## Ni5As2 (space group Ibam, orthorhombic)
r2SCAN+rVV10 results
volume: 12 A^3/atom
experiment: Ni5As2 (P63cm): volume 11.98 Å³/atom (diffraction)

## Ti3Se (space group I-4)
SevenNet-l3i5 (machine-learned potential) results
formation energy per atom: -0.7 eV atom⁻¹

## ZnCsBr3(001) slab (space group C2/m, monoclinic), film thickness 17.4 Å
DFT-LDA results
calculated energy band gap: 3.7 eV

## macedonite (TiPbO3), Fe replacing Pb, sublattice concentration 1/8
DFT (r2SCAN) results
remark: doubtful
net magnetic moment of the simulation cell (spin only): 4 μ_B
largest local spin magnetic moment μ_spin: 3.490 μ_B

## Pd3CoLa2Ge4 (space group P4mm, tetragonal)
hybrid DFT (HSE06) results
density of states N(E) averaged over approximately EF ± 0.4 eV: 0.473 states/eV per atom

## vacancy-ordered double perovskite Cs2TeI6, Br replacing I, sublattice concentration 1/24
DFT-LDA results
calculated width of the largest electronic gap close to EF: 1.207 eV
calculated energy gap between occupied and unoccupied states: 1.207 eV
experiment: undoped Cs2TeI6 (Fm-3m): band gap 1.5 eV (indirect)

## RuGeSi(001) slab (space group P4/nmm, tetragonal), film thickness 10.7 Å
HISS+SOC results
remark: doubtful: it includes the strain energy of another functional's geometry
surface energy γ: 1.3 J/m2

## Bi2Ca3NaH (space group Immm, orthorhombic)
r2SCAN+SOC results
formation energy per atom: -0.9 eV atom⁻¹

## Sr4GeTeI2 (space group P2/m, monoclinic), neutral Ge on the I site (site 1 of 2), supercell size: 32 atoms
hybrid DFT (HSE06) results
calculated width of the largest electronic gap close to EF: 0.347 eV
calculated energy gap between occupied and unoccupied states: 0.069 eV
largest local spin magnetic moment μ_spin: 0.750 μ_B

## Ag2SrSiTe3Se (space group P1, triclinic)
hybrid DFT (HSE06) results
formation energy per atom: -0.7 eV atom⁻¹

## InBiTe2 (space group R3m)
hybrid DFT (HSE06) results
a-axis length: 4.448 Å
c-axis lattice parameter: 24.62 Å
crystallographic density Dx: 6.837 g/cm³
average distance from each atom to its closest neighbor: 3.165 Å
shortest nearest-neighbor distance: 3.101 Å

## Ga21In3Te11BrS12 (space group P31m, trigonal)
rVV10 results
a-axis length: 6.836 Å
c-axis lattice parameter: 32.66 Å